r2SCAN predicts that orthorhombic LaScS3 in #62 has a V/N of 22.9 Å^3/atom. r2SCAN predicts that PuCo3B2 in P6/mmm has an E_form of -0.33 eV per atom. r2SCAN gives orthorhombic Ca7GeN6 in #60 a V/N of 15.6 Å^3/atom. In experiments on Ca7GeN6 (Pbcn), the volume is 15.71 Å³/atom (200 K, diffraction). r2SCAN gives SrCuZnH in P4/nmm a V/N of 18.8 Å^3/atom.